Lu2S3 in No. 62 (using the Sb2S3 cell parameters) was studied in DFT-LDA, where its calculated E_gap equals 1.45 eV. When unstrained Lu2S3 (R-3c) is measured, the band gap is 3.2 eV. LiAgAlGaS4 in No. 82 was studied in DD-r2SCANH, where its calculated E_gap equals 4.21 eV. Within GGA-PBEsol, Cu5WSi4 in No. 123 is found to have a calculated E_gap of 0.00 eV. Within HSE, B4SbAsP2 in No. 6 (under +4.5% shear between [010] and [001]) is found to have a calculated E_gap of 0.89 eV.